Simulation summary

Fe₁₀Er₉Ge₁₀ (Immm, No. 71); DFT (PBE); E_f -0.55 eV atom⁻¹
rock-salt ScP; PET-MAD-S 1.6 (machine-learned potential); E_f -1.71 eV atom⁻¹ [expt.: formation enthalpy -343 kJ/mol, or -1.78 eV/atom (298 K, Knudsen effusion at 1767-2209 K)]
BiCuTe₂ (R3m, No. 160); DFT (PBE); E_f 0.00 eV atom⁻¹ [expt.: BiCuTe2 (phase not stated): formation enthalpy -61.3 kJ/mol, or -0.159 eV/atom (298 K, EMF)]
Pd₂Ge (P6₃/mmc, No. 194); DFT (PBEsol); E_f -0.44 eV atom⁻¹
MgI₂ (P4/mmm, No. 123); DFT-LDA (remark: doubtful: it includes the strain energy of another functional's geometry); E_f -0.92 eV atom⁻¹ [expt.: MgI2 (P-3m1): formation enthalpy -86 kcal/mol, or -1.24 eV/atom (298 K)]
PtZrP₂F₂ (Pm, No. 6); SevenNet-l3i5+D3(BJ) (machine-learned potential) (remark: doubtful: it relaxed to a cell whose proportions differ from the given one's by over 8%); E_f -1.52 eV atom⁻¹
rhombohedral GaLaO₃; PBE+D3; E_f -2.78 eV atom⁻¹
AlScY₆N₈ (C2/m, No. 12); PET-MAD-S 1.6+D3(BJ) (machine-learned potential); E_f -1.92 eV atom⁻¹
Ba4AlGa3Si4H4 (P3m1); DFT (PBEsol); E_f -0.49 eV atom⁻¹
ScMgSe₂I (I4̄m2, No. 119); PET-OMAD-S (machine-learned potential); E_f -1.22 eV atom⁻¹
Pb7S4Se3 (R-3m); AM05 (remark: doubtful: it includes the strain energy of another functional's geometry); E_f -0.50 eV atom⁻¹
InGa3Sb4 (R3m); r2SCAN meta-GGA; E_f -0.22 eV atom⁻¹